First-principles data

Task: estimate the r2SCAN result for the Ca-Cu-Sn compound CaCu₂Sn in R-3m.
Answer: density 5.72 g/cm³, cohesive energy 3.54 eV/atom and states at Fermi level 0.243 per eV per atom

Q: What does r2SCAN give for Fe₂MgSiN₄ in Pmn2₁?
A: The energy of formation is -0.71 eV per atom.

Task: estimate the r2SCAN+rVV10 result for phosphammite (N₂H₉PO₄).
Answer: calculated band gap 5.53 eV

Task: estimate the PBE result for the Pt-Ga compound Pt₅Ga₂ in C2/m.
Answer: density 17.20 g/cm³, energy above competing phases 28 meV/atom, cohesive energy 5.16 eV/atom and states at Fermi level 0.49 per eV per atom

Q: What does PBEsol+DMFT at 600 K give for V3Al in Fm-3m (double counting: following, kelvin: 600)?
A: The magnetic ions' share of the states at the poorer edge of the gap by DMFT, taken as 0 if there is no gap or a wide band sets it is 0.0 %.

Task: estimate the PBE result for the Tb-Pd-In compound TbPd₄In₃ in P4/mmm.
Answer: energy of formation -0.63 eV per atom

Task: estimate the r2SCAN+rVV10 result for NbOCl₃ in P-42₁m.
Answer: volume 22.8 Å³ per atom
Experiment gives it a volume of 23.43 Å³/atom (diffraction).

Q: What does r2SCAN+U give for InVF₃ (indium vanadium fluoride) in C2/m?
A: The calculated band gap is 0.83 eV.

Task: estimate the PBE result for Nb2Ni6B7 in P-3.
Answer: energy of formation -0.39 eV per atom

Q: What does r2SCAN+rVV10 give for TcBr₃ (technetium bromide) in Fddd?
A: The volume is 26.1 Å³ per atom.
In the lab, TcBr3 (Pmmn) shows a volume of 26.39 Å³/atom (149 K, diffraction).

Task: estimate the r2SCAN result for AgCuSe (silver copper selenide) in P4/nmm.
Answer: volume 17.6 Å³ per atom
When AgCuSe (Pmmn) is measured, the volume is 17.57 Å³/atom (diffraction).

Task: estimate the r2SCAN+U result for cubic perovskite CoBaO₃.
Answer: volume 12.3 Å³ per atom
In experiments on CoBaO3 (P-6m2), the volume is 13.11 Å³/atom (diffraction).

Task: estimate the optB86b-vdW result for Au3I2Br in C2/m.
Answer: net moment 0.00 μB per atom

Task: estimate the PBE result for Be₁₀O₇N₂ in R3m.
Answer: energy of formation -2.26 eV per atom

Q: What does r2SCAN+rVV10 give for CaCu₄As₂ (calcium copper arsenide) in R-3m?
A: The calculated band gap is 0.00 eV.

Q: What does r2SCAN give for Ti₂FeB₂ (titanium iron boride) in Cmmm?
A: The density is 5.52 g/cm³, the energy above competing phases is 34 meV/atom, the cohesive energy is 6.01 eV/atom and the states at Fermi level is 0.43 per eV per atom.

Q: What does r2SCAN+rVV10 give for Ba₃P₁₄ (barium phosphide) in P-3?
A: The volume is 27.3 Å³ per atom.
As measured, Ba3P14 (P21/c) has a volume of 24.94 Å³/atom (diffraction).

Q: What does r2SCAN+rVV10 give for Pb₈Te₇I₂ in C2/m?
A: The volume is 36.1 Å³ per atom.

Task: estimate the HSE06 result for cubic perovskite MgKBr₃.
Answer: calculated least direct gap 4.55 eV

Task: estimate the r2SCAN result for Cu5Zn2O8 in Immm.
Answer: energy of formation -0.86 eV per atom

Q: What does G0W0@r2SCAN give for 3R-ZrCl₂ in R3m (start: r²SCAN)?
A: The least direct gap by G0W0 from r2SCAN is 2.03 eV and the excess of the least direct gap over the band gap by G0W0 from r2SCAN is 0.58 eV.

Task: estimate the r2SCAN result for Ir₂YB₂C in I4/mmm.
Answer: net moment 0.00 μB per atom

Q: What does r2SCAN+U give for NiInF₄ (nickel indium fluoride) in Amm2?
A: The volume is 14.6 Å³ per atom.

Q: What does r2SCAN give for BeCO₃ in P2₁3?
A: The energy of formation is -1.91 eV per atom.
In the lab, BeCO3 (phase not stated) shows a formation enthalpy of -245 kcal/mol (298.15 K).

Task: estimate the r2SCAN+U result for CaLaMnO4 in I4mm (remark: the magnetic order is undecided).
Answer: largest atomic moment 3.34 μB, magnetisation 0.52 T, size of the spin polarisation at Fermi level 100 % and lead of parallel spins over the best other order 1 meV per magnetic atom

Q: What does PBE give for Nb4NiB4 in Immm?
A: The volume is 11.4 Å³ per atom.

Task: estimate the PBE result for Ruddlesden–Popper Li₇O₂Br₃.
Answer: density 2.92 g/cm³, energy above competing phases 107 meV/atom and cohesive energy 3.40 eV/atom

Task: estimate the r2SCAN result for Li2LuAsS in P3m1.
Answer: net moment 0.00 μB per atom

Q: What does r2SCAN give for Ac₄Cu₃RhO₁₂ (actinium copper rhodium oxide) in C2/m?
A: The volume is 12.4 Å³ per atom.

Task: estimate the r2SCAN result for Sc2UHfN4 in I4/mmm.
Answer: largest atomic moment 1.06 μB, magnetisation 0.00 T, size of the spin polarisation at Fermi level 0.0 % and lead of parallel spins over the best other order -41 meV per magnetic atom

Task: estimate the r2SCAN result for HfVF₆ (hafnium vanadium fluoride) in R-3.
Answer: calculated least direct gap 2.67 eV

Task: estimate the HSE06 result for BeSiO₃ in C222₁.
Answer: calculated band gap 7.83 eV